[MACE-MPA-0 (machine-learned potential)] YAgOS in R-3m: shear modulus (VRH average) = 35.56 GPa, polycrystalline Young's modulus (Hill) = 92.98 GPa, elastic tensor component C11 = 123.0 GPa, elastic tensor component C12 = 59.90 GPa, elastic tensor component C13 = 63.31 GPa, elastic tensor component C33 = 105.5 GPa
[rSCAN] Al4P2AsSb in Amm2: calculated band-gap energy = 0.7 eV
[DFT (LDA)] Rb4I3BrF4 in Amm2, +0.5% [001] uniaxial strain: calculated band-gap energy = 1.3 eV
[PET-OMat-S (machine-learned potential)] RbAu3Te2 in P-3m1 (remark: without LO-TO splitting): highest optical phonon frequency at Γ = 195 cm^-1
[DFT (r2SCAN)] potassium telluride in P4/nmm: cell volume per atom = 42 A^3/atom; vs experiment: K2Te (Fm-3m): volume 45.15 Å³/atom (diffraction)
[MACE-MPA-0 (machine-learned potential)] Sc4S in R-3m: cell volume per atom = 23 A^3/atom
[DFT (r2SCAN)] KSePTe in Cc: hole conductivity effective mass (directional harmonic mean) = 1.335 m₀, highest Gamma-point phonon wavenumber of the calculated cell = 375.6 cm^-1
[DFT (LDA)] Ga2AlPAs2 in I-4m2: ΔH_f = -0.4 eV atom⁻¹
[DFT-PBEsol] chalcopyrite magnesium silicon arsenide in I-42d, under 1 GPa (remark: doubtful): ε(0) = 12
[DFT-PBEsol] TaW2Mo in F-43m: bulk modulus K = 287 GPa
[PET-OMAD-S (machine-learned potential)] SrMgAg5 in I-4m2, +0.75% [001] uniaxial strain: cell volume per atom = 20 A^3/atom
[hybrid DFT (HSE06)] RbKPdC2 in P3m1: cell volume per atom = 26 A^3/atom